## monoclinic cadmium tin oxide CdSnO$_{3}$ (C2/m, #12)
r2SCANh+SOC results
computed smallest valence-to-conduction band gap at the same k-point: 2.184 eV
experimental value: CdSnO3 (Pnma): band gap = 3.0 eV (powder)

## orthorhombic calcium cobalt platinum nitride Ca$_{2}$CoPtN$_{2}$ (Pmmm, #47)
OFR2 results
volume per atom: 15 Å³ per atom

## orthorhombic Al$_{4}$P$_{2}$AsSb (Amm2, #38)
PET-OMAD-S (machine-learned potential) results
elastic Debye temperature θ$_{D}$: 377.7 K

## orthorhombic ruthenium phosphide RuP (Cmcm, #63)
HSE12s+SOC results
computed band gap: 0.0 eV

## TeSe2 (Fdd2)
DFT-PBEsol results
density ρ: 5.907 g/cm³
⟨d$_{NN}$⟩: 2.629 Å
unit-cell parameter a: 11.02 Å
lattice constant b: 14.03 Å
c-axis lattice parameter: 4.155 Å
average nearest-neighbor distance at the 2-coordinate Se site: 2.713 Å

## rhombohedral barium lanthanum tantalum oxide Ba$_{2}$LaTaO$_{6}$ (R$\bar{3}$, #148)
DFT-PBEsol results
remark: doubtful: two programs disagree under PBEsol
static ε$_{r}$: 51
experimental value: Ba(La0.5Ta0.5)O3 (alloy): static permittivity = 27.1 (ceramic, at 8.7 GHz)

## orthorhombic SiO$_{2}$ (C222$_{1}$, #20), under an applied pressure of 2 GPa
DFT-r2SCAN results
d$_{max}$ from O to its first coordination shell: 1.615 Å
volumetric change: -8.285 %

## monoclinic CdHgZn$_{3}$S$_{3}$Te$_{2}$ (Cm, #8)
MACE-MPA-0+D3(BJ) (machine-learned potential) results
minimum optical phonon frequency ω$_{min}$ at the Γ point (imaginary modes negative): 29.30 cm-1

## orthorhombic Hf$_{2}$ZrCo$_{3}$Ni$_{3}$Ga$_{3}$ (Imm2, #44)
DFT-PBEsol results
density ρ: 10.43 g/cm³
⟨d$_{NN}$⟩: 2.583 Å
unit-cell parameter a: 4.233 Å
lattice constant b: 12.70 Å
c-axis lattice parameter: 5.983 Å
mean nearest-neighbour (NN) distance of hafnium for a coordination number of 8: 2.587 Å

## SnS2 (Pnnm)
vdW-DF-C09 results
remark: doubtful: it relaxed to a cell whose proportions differ from the given one's by over 8%
computed band gap: 0.0 eV
experimental value: SnS2 (CdI2 type, P-3m1): band gap = 2.22 eV (single crystal, 300 K, indirect, allowed transitions, optical absorption)

## orthorhombic Mo$_{7}$Al intermetallic (Cmmm, #65)
DFT-PBEsol results
minimum optical phonon frequency ω$_{min}$ at the Γ point (imaginary modes negative): 137.7 cm-1
λ: 0.459
mean free path of electrons at 300 K: 4.779 nm

## TaPd2 (I4/mmm)
DFT-r2SCAN results
density ρ: 13.81 g/cm³
⟨d$_{NN}$⟩: 2.738 Å
unit-cell parameter a: 3.355 Å
c-axis lattice parameter: 8.413 Å
average nearest-neighbor distance at the 14-coordinate Ta site: 2.929 Å

## cubic barium zirconium palladium oxide Ba$_{2}$ZrPdO$_{6}$ (Fm$\bar{3}$m, #225)
MACE-MPA-0+D3(BJ) (machine-learned potential) results
enthalpy of formation: -2.5 eV atom⁻¹

## monoclinic SiGeS$_{4}$ (P2$_{1}$, #4)
DFT (LDA) results
hole effective mass m$_{h}$* harmonically averaged over directions: 1.271 mₑ
isotropic shear modulus μ (Hill approximation): 10.50 GPa
modulus of elasticity (Hill average): 27.05 GPa
highest Gamma-point phonon wavenumber of the calculated cell: 571.5 cm-1
isotropic Poisson ratio (VRH): 0.288

## tetragonal zinc cadmium selenide ZnCdSe$_{2}$ (P4/mmm, #123)
DFT-PBEsol results
volume per atom: 20 Å³ per atom

## tetragonal titanium vanadium cobalt antimonide TiVCo$_{2}$Sb$_{2}$ (P$\bar{4}$m2, #115)
r2SCAN+SOC results
net magnetization: 0.2 Bohr magnetons per atom